Calculated properties

| crystal | symmetry | case | method | remark | result | measured |
|---|---|---|---|---|---|---|
| In₂TiN₃ | Cmmm | - | MACE-MPA-0 (machine-learned potential) | - | volume per atom 12.2 Å3/atom | - |
| C₁₀H₈Br₂F₂N₂Pd | P-1 | - | rVV10 | - | CBM effective mass 2.22 m_0 | - |
| Hg₂SSe | R3m | R3m ordered phase, 38% dissimilar pairs | PBEsol+D3 | doubtful: it includes the strain energy of another functional's geometry | relative energy vs. the R3m ordering with 25% heteroatomic pairs 0.014 meV/atom | - |
| CdGa₄O₇ | C2/c | - | MACE-MPA-0 (machine-learned potential) | - | volume per atom 13.8 Å3/atom | - |
| 2H-BaNiO₃ | - | - | PET-OMAD-S+D3(BJ) (machine-learned potential) | - | volume per atom 12.6 Å3/atom | volume 13.20 Å³/atom (diffraction) |
| ZrPt₅Ag₂ | I4/mmm | - | SevenNet-l3i5 (machine-learned potential) | - | volume per atom 16.8 Å3/atom | - |
| TaP | P-62m | - | PBEsol | - | volume per atom 17.5 Å3/atom | - |
| ScICl | P1 | ordered, space group Cm | MACE-MPA-0 (machine-learned potential) | doubtful: it includes the strain energy of another functional's geometry | energy relative to the C2/m ordering -6.401 meV/atom | - |
| Ba₂AgAuTe₂F₂ | P-4m2 | - | SevenNet-l3i5 (machine-learned potential) | without LO-TO splitting | ω_max(Γ) 218 1/cm | - |
| Al₃B₄Sb₅As₂ | Imm2 | - | mBEEF | - | DOS near EF (about ±0.4 eV) 0.044 states/eV per atom | - |
| CuCr₅Se₈ | F-43m | +1.2% (001) biaxial strain | PBEsol | - | DOS near EF (about ±0.4 eV) 0.300 states/eV per atom; spin polarization near the Fermi level 92.15 %; largest single-site spin moment (m_max) 3.302 μ_B; total energy per atom referenced to zero strain 1.278 meV/atom; average in-plane normal stress (+ tensile, − compressive) 0.820 GPa | - |
| GdAgAl₄Ge₂ | R-3m | - | SevenNet-l3i5 (machine-learned potential) | - | E_f -0.31 eV per atom | - |
| Ge₂Sn₃C₃ | Pm | +1.5% [100] uniaxial strain, lateral dimensions fixed | LDA | - | DOS near EF (about ±0.2 eV) 0.060 states/eV per atom | - |
| CuPN₂ | I-42d | +1.2% (001) biaxial strain | PET-MAD-S 1.6 (machine-learned potential) | - | total energy per atom referenced to zero strain 1.901 meV/atom; average in-plane normal stress (+ tensile, − compressive) 2.652 GPa | - |
| Pb₃P₂O₈ | C2/m | - | r2SCAN+rVV10 | - | volume per atom 13.3 Å3/atom | Pb3P2O8 (C2/c): volume 15.05 Å³/atom (diffraction) |
| Cr₃W₃Ge₂ | R32 | lattice fixed to that of V₃Cr₃Ge₂ | r2SCAN | - | DOS near EF (about ±0.2 eV) 0.532 states/eV per atom | - |
| AgAlS₂ | Pna2₁ | ε_[001] = -1.5%, uniaxial | r2SCAN | doubtful | hole effective mass (harmonic mean over directions) 1.555 m_0 | - |
| PtRhNiAl₃ | P4mm | - | HISS+SOC | - | theoretical band gap 0.00 eV | - |
| Sc₃C₂ | P-3m1 | - | HSE06 | - | volume per atom 16.7 Å3/atom | - |
| TiHfCN | P4/mmm | - | PBEsol | - | DOS near EF (about ±0.2 eV) 0.283 states/eV per atom; mean Fermi speed 6.898 10⁵ m/s; VRH shear modulus G 202.5 GPa; E_Hill 488.3 GPa; C11 558.8 GPa; C12 188.4 GPa | - |
| CaLi₂SiTe₄ | I-42m | - | PBEsol | - | E_f -0.77 eV per atom | - |
| Co₂NiAg₃ | P3m1 | +2% (0001) biaxial strain | PBEsol | - | strain along the (0001) plane normal -1.497 % | - |
| FrCsAu6Se4 | C2/m | +2.4% biaxial strain in the (010) plane | PBEsol | doubtful | CBM effective mass 0.33 m_0 | - |
| CaSn₂Se₃ | P-3m1 | - | PBEsol | - | E_f -0.93 eV per atom | - |